tetragonal B2Co2La (I4/mmm), -1% biaxial strain in the (001) plane; MS2; calculated Eg: 0.00 eV; vs experiment: unstrained B2Co2La (I4/mmm): band gap = 0 eV (metallic, no gap)